Ni2As2O7 (P1): theory against experiment

Volume: experiment: 11.44 Å³/atom (295 K, diffraction) | calculated: r2SCAN+U 11.47 Å³/atom